{"formula": "manganese aluminum", "sg": "Pm-3m, #221", "xc": "PBEsol+DMFT", "maximum long-time d-shell magnetic moment in the paramagnetic phase [μB]": 2.449, "maximum equal-time d-shell moment [μB]": 2.892}
{"formula": "Zr-Pt compound ZrPt8", "sg": "I4/mmm, #139", "xc": "r²SCAN", "cell volume per atom [A^3/atom]": 15.7}
{"formula": "quaternary Heusler SnNiCoMn", "xc": "HSE", "net spin moment [Bohr magnetons per atom]": 1.52, "measured": "saturation moment per atom 1.2 μB (5 K, magnetisation isotherm to 50 kOe)"}
{"formula": "Nb-V-Au compound NbVAu2", "sg": "P4/mmm, #123", "xc": "GGA-PBEsol", "bulk modulus B [GPa]": 199}
{"formula": "YAgGe (yttrium silver germanide)", "sg": "P63mc, #186", "xc": "GGA-PBEsol", "calculated bandgap energy [eV]": 0.00}
{"formula": "Na2TiCrTe4 (sodium titanium chromium telluride)", "sg": "P2/m, #10", "xc": "r2SCAN+rVV10", "remark": "doubtful", "electronic DOS in a window of about ±0.2 eV centered on the Fermi energy [states/eV per atom]": 0.251}
{"formula": "Zn6In2N (zinc indium nitride)", "sg": "Fm-3m, #225", "xc": "HSE", "remark": "doubtful: the k-mesh, or the interpolation on it, may be too coarse", "electronic DOS in a window of about ±0.2 eV centered on the Fermi energy [states/eV per atom]": 0.216}
{"formula": "Al3PAsSb", "sg": "Cm, #8", "case": "+4.5% shear strain between [010] and [001]", "xc": "r²SCAN", "calculated E_g (direct) [eV]": 1.155}